First-principles data

According to SCAN+rVV10, Th₂NAsO [P3m1] ((0001)-plane biaxial strain: +1%) has a volume per atom of 20 Å³/atom.

At the r²SCAN level, Ag₂Te [Cmcm] shows a volume per atom of 27 Å³/atom. As measured, Ag2Te (P21/c) has a volume of 22.58 Å³/atom (295 K, diffraction).

At the HISS level, hexagonal MnCoGe [P6₃/mmc] shows a volume per atom of 13 Å³/atom.

At the N12 level, TaMoRu2Au2 [Amm2] shows a volume per atom of 16 Å³/atom.

According to HSE, ZrPd₂Au [I4/mmm] (at 20 gigapascals) has a volume per atom of 15 Å³/atom.

According to AM05, Zn₂Mg₂SeTe₃ [R3m] (under uniaxial strain of +2% in the [11-20] direction) has a volume per atom of 29 Å³/atom.

At the GGA-PBEsol level, K₆OPo₂ [P-3m1] shows a volume per atom of 34 Å³/atom.

At the GGA-PBEsol level, LuSc₂Sn₃O₆ [C2/m] shows a volume per atom of 15 Å³/atom.